Calculations on Cu_i (q = 0) in CdI2-type tin(IV) selenide (supercell size: 27 atoms, chemical potential limit: Se-rich) with r²SCAN+rVV10 (remark: doubtful: it includes the strain energy of another functional's geometry) yield an energy of formation of 0.56 eV. With GGA-PBE, we obtain for Mn3Sn (P63/mmc) a cell length a of 5.447 Å, a cell parameter along the c axis of 4.313 Å, a crystallographic density D_x of 8.498 g/cc, a nearest-neighbor distance averaged over all atoms of 2.529 Å and a smallest interatomic separation of 2.463 Å. In the lab, it shows a = 5.66, c = 4.52 Å (Ni3Sn (D0_19) type, single-phase alloy near 21.4 at.% Sn, X-ray diffraction). Calculations on Li_i (q = 0) in hafnia (HfO2) (Pca21) (supercell of 24 atoms) with r²SCAN yield a largest displacement of a host atom of 0.212 Å. Calculations on the (11-20) face of IrPtAu2 (P-6m2) (5.5 Å slab) with r²SCAN yield a specific surface energy of 1.46 J/m². With DFT-LDA, we obtain for Pt2GeSi (Pmc21) a cell length a of 3.638 Å, a lattice constant b of 5.969 Å and a cell parameter along the c axis of 5.626 Å. Calculations on rocksalt scandium monosulfide with r²SCAN yield a volume per atom of 17.8 A^3/atom. In the lab, it shows a volume of 17.23 Å³/atom (diffraction). Calculations on Ag2AlInTe4 (C2) with r²SCAN yield an effective mass of electrons of 0.11 m₀. With DFT-LDA, we obtain for a 2D form of Sn2SSe3 (Pm) (thickness 1 layer) a computed direct band gap of 0.818 eV. With rev-vdW-DF2, we obtain for Sn2SbS2I3 (Cmc21) a harmonic mean of the directional hole effective masses of 0.918 m₀. Calculations on a neutral Si vacancy in Si2GeSn (P-4m2) (32-atom cell, from the pure elements) with r²SCAN yield an energy of formation of 2.13 eV. Calculations on LiPt (P-6m2) with GGA-PBE yield a volume per atom of 13.9 A^3/atom. As measured, it has a volume of 13.62 Å³/atom (diffraction). With r²SCAN, we obtain for Ba2MoWO8 (I-4) (remark: doubtful: it includes the strain energy of another functional's geometry) an energy relative to the composition-weighted average of BaWO4 and BaMoO4 in their I41/a forms of 0.132 meV atom⁻¹.